Calculated properties

DFT (PBEsol) run on In2SnSiO7 (space group Cm) finished: unit cell dimension a = 6.563 Å, unit-cell edge length b = 8.876 Å, c lattice constant = 5.124 Å, density ρ = 5.531 g/cm3, ⟨dNN⟩ = 1.835 Å, average bond length from Sn to its 4 closest atoms = 1.968 Å
DFT (PBEsol) run on Zr4CN3 (space group Pm-3m), Pb substituting for Zr (next to 2 C and 4 N), 12.5% Pb finished: unit cell dimension a = 4.655 Å, ⟨d⟩ from the doped site to its 6 NNs = 2.447 Å, relative change in volume per atom = 4.982 %
DFT (PBEsol) run on GeN4SiSn (space group Pm), Bi-on-Si substitution (site 2 of 2), 1 in 4 finished: unit cell dimension a = 8.299 Å, unit-cell edge length b = 3.206 Å, c lattice constant = 8.235 Å, ⟨d⟩ from the doped site to its 4 NNs = 2.171 Å, relative change in volume per atom = 5.824 %
DFT (PBE) run on KNbO2S (space group P4mm), Cs-on-K substitution, 1 in 6 finished: unit cell dimension a = 3.850 Å, c lattice constant = 6.572 Å, ⟨d⟩ from the doped site to its 8 NNs = 3.151 Å, relative change in volume per atom = 2.889 %
PBE+D3(BJ) run on ordered MoSe1.25Te0.75 (space group P3m1), Sb-on-Se substitution (site 2 of 5), 1 in 15 finished: unit cell dimension a = 3.366 Å, c lattice constant = 26.05 Å, ⟨d⟩ from the doped site to its 3 NNs = 2.719 Å, relative change in volume per atom = 0.138 %
r2SCAN meta-GGA run on ordered Al0.25In0.75Se, Hg-on-In substitution (site 2 of 3) in a sheet, 1 in 9 finished: unit cell dimension a = 5.727 Å, unit-cell edge length b = 8.002 Å, thickness d from the bottommost to the topmost atom = 3.465 Å, ⟨d⟩ from the doped site to its 4 NNs = 2.773 Å, per-atom area change ΔA/A0 = -0.324 %
DFT (PBEsol) run on CdN2Zr (space group R-3m) finished: unit cell dimension a = 3.308 Å, c lattice constant = 16.06 Å
DFT (PBEsol) run on TiZrN2 (space group P4/mmm) finished: unit cell dimension a = 3.121 Å, c lattice constant = 4.396 Å
rev-vdW-DF2 run on boron nitride (BN) (space group P-6m2) finished: unit cell dimension a = 2.512 Å, density ρ = 2.312 g/cm3, ⟨dNN⟩ = 1.450 Å, average spacing between neighboring layers = 3.261 Å; vs experimental value: a = 2.504, c = 6.661 Å (α, hexagonal); BN (cubic, F-43m): density 3.489 g/cm³ (single crystal)
r2SCAN+D3(BJ) run on ordered InTe0.5Se0.5 (space group Cm) finished: unit cell dimension a = 21.40 Å, unit-cell edge length b = 4.181 Å, c lattice constant = 9.856 Å, density ρ = 5.519 g/cm3, ⟨dNN⟩ = 2.712 Å, cell angle beta (conventional cell) = 116.8 deg
DFT (PBEsol) run on NiPtV (space group Imm2) finished: unit cell dimension a = 2.653 Å, unit-cell edge length b = 3.613 Å, c lattice constant = 7.916 Å, density ρ = 13.34 g/cm3, ⟨dNN⟩ = 2.575 Å, shortest nearest-neighbor distance = 2.563 Å
DFT (PBE) run on ordered Sc0.8Ga0.2N (space group R-3m) finished: unit cell dimension a = 3.175 Å, c lattice constant = 38.29 Å, density ρ = 4.763 g/cm3, ⟨dNN⟩ = 2.227 Å, average bond length from Ga to its 6 closest atoms = 2.190 Å
DFT (PBEsol) run on zirconium diphosphide (ZrP2) (space group Pnma) finished: unit cell dimension a = 6.414 Å, unit-cell edge length b = 3.478 Å, c lattice constant = 8.723 Å, density ρ = 5.228 g/cm3, ⟨dNN⟩ = 2.579 Å, shortest nearest-neighbor distance = 2.364 Å; vs experimental value: a = 6.505, b = 3.517, c = 8.757 Å (diffraction, on the paper's own axes), density 5.098 g/cm³ (X-ray)
DFT (PBEsol) run on ordered Ge0.125Si0.875 (space group R3) finished: unit cell dimension a = 9.394 Å, c lattice constant = 5.745 Å
DFT (PBE) run on Ru2CoSn (space group Fm-3m), Mn substituting for Ru, 1 in 16 finished: unit cell dimension a = 6.197 Å, ⟨d⟩ from the doped site to its 8 NNs = 2.657 Å, relative change in volume per atom = -0.043 %
DFT (PBE) run on MgO6Sn2Zn (space group Pmc2_1) finished: unit cell dimension a = 7.889 Å, unit-cell edge length b = 5.349 Å, c lattice constant = 5.418 Å, density ρ = 6.146 g/cm3, ⟨dNN⟩ = 2.046 Å, average bond length from Zn to its 4 closest atoms = 2.048 Å
r2SCAN meta-GGA run on CoCO3 (space group R-3c), In substituting for Co, 1 in 8 (remark: not the ground state) finished: unit cell dimension a = 4.693 Å, c lattice constant = 14.93 Å, ⟨d⟩ from the doped site to its 6 NNs = 2.159 Å, relative change in volume per atom = 2.630 %
DFT (PBE) run on MoTa2W2 (space group I4mm) finished: unit cell dimension a = 3.219 Å, c lattice constant = 16.16 Å, density ρ = 16.37 g/cm3, ⟨dNN⟩ = 2.768 Å, shortest nearest-neighbor distance = 2.735 Å
PBE+D3(BJ) run on In3GaTeSe3 (space group P3m1), As substituting for Se (site 3 of 3), 8.33% As finished: unit cell dimension a = 4.079 Å, c lattice constant = 16.28 Å, ⟨d⟩ from the doped site to its 3 NNs = 2.605 Å, relative change in volume per atom = -0.434 %
PBE+D3(BJ) run on InSSbTe2 (space group R3m) finished: unit cell dimension a = 4.180 Å, c lattice constant = 27.96 Å, density ρ = 6.167 g/cm3, ⟨dNN⟩ = 2.855 Å, average spacing between neighboring layers = 9.322 Å
DFT (PBEsol) run on cobalt(II,III) sulfide (Co3S4) (space group Fd-3m), Ni-on-Co substitution (4-fold site), 16.7% Ni finished: unit cell dimension a = 9.170 Å, ⟨d⟩ from the doped site to its 4 NNs = 2.131 Å, relative change in volume per atom = 0.702 %
DFT (PBEsol) run on CsCl-type RuZr finished: unit cell dimension a = 3.230 Å, density ρ = 9.480 g/cm3, ⟨dNN⟩ = 2.797 Å, shortest nearest-neighbor distance = 2.797 Å; vs experimental value: a = 3.25 Å (diffraction)
DFT (PBEsol) run on CNTi2 (space group P4/mmm) finished: unit cell dimension a = 3.002 Å, c lattice constant = 4.247 Å, density ρ = 5.282 g/cm3, ⟨dNN⟩ = 2.123 Å, shortest nearest-neighbor distance = 2.123 Å
DFT (PBEsol) run on manganous sulfide (MnS) (space group Fm-3m) (remark: not the ground state) finished: unit cell dimension a = 4.949 Å; vs experimental value: a = 5.2 Å (face-centred cubic, X-ray diffraction)